Simulation summary

PBE+U gives Co2Rb3F9 (P63/mmc) a unit cell dimension a of 6.128 angstrom and a cell length c of 14.59 angstrom.
rSCAN gives AlB2N3 (P3m1) a theoretical energy gap of 0.00 eV.
LAK predicts that zinc-blende gallium antimonide (remark: without LO-TO splitting) has a highest phonon wavenumber at q = 0 (without LO–TO splitting) of 237 cm^-1. Experiment gives it a highest zone-centre phonon of 226 cm⁻¹ (by Raman scattering, on a bulk sample).
SevenNet-0+D3(BJ) (machine-learned potential) predicts that ordered KTa0.5Nb0.5O3 (Fm-3m) has a cell volume per atom of 13.0 Å³ per atom.